crystal & space group & case & experiment & functional & remark & result \\
\hline
Pb2CaSnTe4 & P2/m & - & - & GGA-PBEsol & without LO-TO splitting & highest optical phonon frequency at Γ 170 cm^-1 \\
zircon scandium vanadate & - & - & a = 6.779, c = 6.132 Å (powder X-ray diffraction), density = 3600 kg/m³ & r²SCAN & - & lattice constant a 6.780 angstrom; lattice parameter c 6.117 angstrom; D$_{calc}$ 3.777 g/cc; average nearest-neighbour interatomic distance 1.773 angstrom \\
rutile tin dioxide & - & pressure: 4.5 GPa & SnO2 (P42/mnm) at ambient pressure: density = 6.99 g/cm³ & r²SCAN & - & D$_{calc}$ 7.048 g/cc; average nearest-neighbour interatomic distance 2.039 angstrom; average Sn-site bond length (6 nearest neighbors) 2.050 angstrom \\
AgZnScSe$_{3}$ & Cm & - & - & HSE06 & without LO-TO splitting & highest optical phonon frequency at Γ 296 cm^-1 \\
K$_{4}$SiGeAs$_{4}$ & I222 & - & - & AM05 & - & atomic volume 30.4 A^3/atom \\
Rb2K2OBr2 & I4/mmm & - & - & MACE-MPA-0 (machine-learned potential) & - & softest optical mode frequency at q = 0 (negative if unstable) 42.85 cm^-1 \\
BeHgZnS3 & Imm2 & +0.75% biaxial strain in the (100) plane & - & r2SCAN+D4 & without LO-TO splitting & highest optical phonon frequency at Γ 543 cm^-1 \\
Sr$_{2}$As$_{2}$O$_{2}$Se$_{3}$ & C2/m & - & - & r²SCAN & - & D$_{calc}$ 4.918 g/cc; average nearest-neighbour interatomic distance 2.245 angstrom; lattice constant a 13.27 angstrom; b 3.914 angstrom; lattice parameter c 9.430 angstrom; β angle of the conventional unit cell 125.0 degrees \\
LaCoIn$_{5}$ & P4/mmm & - & - & HSE06 & - & atomic volume 23.3 A^3/atom \\
Zn$_{3}$SeTe$_{2}$ & Cc & - & - & GGA-PBEsol & - & electron band mass 0.08 m_e \\
MgBeGe$_{2}$P$_{4}$ & I$\bar{4}$ & -2.4% (001) biaxial strain & - & GGA-PBEsol & doubtful & mean high-frequency relative permittivity 10.78; static refractive index n(0) averaged over directions 3.284 \\
AlGa$_{4}$PAs$_{4}$ & R3m & pressure: 2 GPa & - & DD-RSH-CAM & - & calculated E$_{gap}$ 1.90 eV \\
K$_{2}$ThAu$_{2}$Te$_{4}$ & C2/m & - & - & GGA-PBEsol & doubtful & directional harmonic mean hole mass ⟨1/m$_{h}$*⟩⁻¹ 0.257 m_e \\
ZnHgTe$_{2}$ & P3m1 & +1.5% (11$\bar{2}$0) biaxial strain & - & r²SCAN & - & atomic volume 32.5 A^3/atom \\
LaY$_{3}$PSbBi$_{2}$ & Pm & - & - & r2SCAN+D3(BJ) & - & formation enthalpy -1.38 eV per atom \\
MoW$_{5}$ & C2/m & - & - & GGA-PBEsol & - & atomic volume 15.6 A^3/atom \\
Zr$_{4}$TiMoN$_{6}$ & P3m1 & - & - & GGA-PBEsol & - & incompressibility 284 GPa \\
Ni$_{2}$RhAl & P4/mmm & - & - & r2SCAN+SOC & - & DOS near E$_{F}$ (about ±0.2 eV) 0.734 states/eV per atom; max. atomic spin moment m$_{s}$ 0.510 Bohr magnetons; max. abs. orbital moment on a single atom 0.028 Bohr magnetons \\
Zr$_{3}$HfN$_{2}$ & Amm2 & - & - & r²SCAN & doubtful & electron-phonon coupling constant λ 0.441; electron mean free path λ (300 K) 5.410 nm \\
TiRhCu & C2/c & +1.5% (010) biaxial strain & - & AM05 & - & DOS near E$_{F}$ (about ±0.2 eV) 0.526 states/eV per atom \\
BeZnS$_{2}$ & P$\bar{4}$m2 & -3% (001) biaxial strain & - & r²SCAN & - & atomic volume 16.4 A^3/atom \\
B$_{2}$NP & Pmc2$_{1}$ & - & - & r²SCAN & - & D$_{calc}$ 3.186 g/cc; average nearest-neighbour interatomic distance 1.698 angstrom; lattice constant a 2.885 angstrom; b 5.030 angstrom; lattice parameter c 4.784 angstrom; average B-site bond length (2 nearest neighbors) 1.655 angstrom \\
potassium hexafluorotantalate (KTaF$_{6}$) & R$\bar{3}$ & - & - & EV93 & - & mean high-frequency relative permittivity 1.718; static refractive index n(0) averaged over directions 1.311; n$_{e}$ − n$_{o}$ 0.000 \\
Sn$_{2}$PtS$_{3}$Se$_{3}$ & P3m1 & uniaxially strained by +2.4% along [0001] & - & LDA & doubtful: it relaxed to a cell whose proportions differ from the given one's by over 8% & atomic volume 21.7 A^3/atom \\